Simulation summary

Within rev-vdW-DF2, ZnSiN2 (space group R3m) is found to have a volume per atom of 10.6 A^3/atom.
Ba2Lu2O5 (space group Ima2) was studied in MACE-MPA-0 (machine-learned potential), where its volume per atom equals 18.1 A^3/atom.
Within DFT (LDA), SrIrAl4Si2 (space group P4/mmm) is found to have a volume per atom of 17.9 A^3/atom.
Within DFT-r2SCAN, InGa3P3Bi (space group R3m) is found to have a volume per atom of 24.3 A^3/atom.
Li2SOH2 (space group Pmn21) was studied in DFT-PBEsol, where its volume per atom equals 10.7 A^3/atom.
TaNb3V4Al4 (space group Pmm2) was studied in DFT-HSE06, where its volume per atom equals 15.4 A^3/atom.
Within PET-OMAD-S (machine-learned potential), AlTi (space group Cmme) is found to have a volume per atom of 16.2 A^3/atom.
Fe5Co (space group P-62m) was studied in HISS, where its volume per atom equals 9.8 A^3/atom.
CsKLi4AsP (space group Pmm2) was studied in PBEsol+D3(BJ), where its volume per atom equals 22.3 A^3/atom.
rock salt PbSe (+0.5% biaxial strain in the (110) plane) was studied in rVV10, where its volume per atom equals 30.6 A^3/atom. When unstrained PbSe (Fm-3m) is measured, the volume is 28.45 Å³/atom (120 K, diffraction).
WZ InP (+1.5% uniaxial strain along [1-100]) was studied in DFT-PBEsol, where its volume per atom equals 25.6 A^3/atom. Experiment gives unstrained InP (F-43m) a volume of 25.41 Å³/atom (diffraction).
Within r2SCAN+SOC, Ta3TiV2C6 (space group P4mm) is found to have a volume per atom of 10.3 A^3/atom.
Within GFN1-xTB (tight binding), SC16 GaAs (space group Pa-3) is found to have a volume per atom of 22.1 A^3/atom. Measurements on GaAs (F-43m) find a volume of 22.59 Å³/atom (diffraction).
Zn6Se5O (space group Pm) was studied in AM05, where its volume per atom equals 20.4 A^3/atom.
Within MS-PBEl, In2O (space group P63mc) is found to have a volume per atom of 19.9 A^3/atom.
RuAgO4 (space group I-4) was studied in DFT-PBEsol (remark: doubtful), where its volume per atom equals 16.9 A^3/atom.
1T-HfS2 (space group P-3m1) (-1.5% uniaxial strain along [11-20]) was studied in rev-vdW-DF2, where its volume per atom equals 21.7 A^3/atom.
Within DFT-PBEsol, LiAg2Ge (space group Fm-3m) is found to have a volume per atom of 15.6 A^3/atom. When LiAg2Ge (Fm-3m) is measured, the volume is 15.82 Å³/atom (diffraction).
Within MACE-MPA-0+D3(BJ) (machine-learned potential), Pb3SnO6 (space group R-3) (+2% uniaxial strain along [11-20]) (remark: doubtful) is found to have a volume per atom of 14.7 A^3/atom.
SrSb3 (space group C2/m) was studied in MACE-MPA-0 (machine-learned potential), where its volume per atom equals 34.8 A^3/atom.
VMo2W3 (space group P4/mmm) was studied in DFT-HSE06, where its volume per atom equals 15.2 A^3/atom.
Within DFT-HSE06, HfNi5 (space group Cmmm) is found to have a volume per atom of 11.9 A^3/atom.
Within DFT-r2SCAN, HfSiC2 (space group P3m1) (-1% uniaxial strain along [0001]) is found to have a volume per atom of 13.0 A^3/atom.
Within DFT-PBEsol, L21 TiCu2Al (-1.5% uniaxial strain along [110]) is found to have a volume per atom of 13.1 A^3/atom. In experiments on unstrained TiCu2Al (Fm-3m), the volume is 13.66 Å³/atom (diffraction).
Within DFT-HSE06, Bi7Sb (space group R3m) is found to have a volume per atom of 35.6 A^3/atom.
Within MACE-MPA-0 (machine-learned potential), PtAu3 (space group P-6m2) is found to have a volume per atom of 17.5 A^3/atom.
Within r2SCAN-L, ZrCuAl5 (space group P4/mmm) is found to have a volume per atom of 16.5 A^3/atom.
Within PET-OMat-S (machine-learned potential), Pt5Cd (space group P4/mmm) is found to have a volume per atom of 16.2 A^3/atom.
Lu3GaO6 (space group Cmc21) (at 12 GPa) was studied in DFT-r2SCAN, where its volume per atom equals 11.7 A^3/atom.
Co2C (space group Pnnm) (-2.25% biaxial strain in the (001) plane) was studied in DFT-HSE06, where its volume per atom equals 8.4 A^3/atom. In the lab, unstrained Co2C (Pnnm) shows a volume of 9.38 Å³/atom (diffraction).
Within BEEF-vdW, Zr2TiTe6 (space group C2/m) is found to have a volume per atom of 31.0 A^3/atom.
Within DFT-r2SCAN, SrCoF6 (space group R-3m) (+2.25% uniaxial strain along [1-100]) is found to have a volume per atom of 12.7 A^3/atom.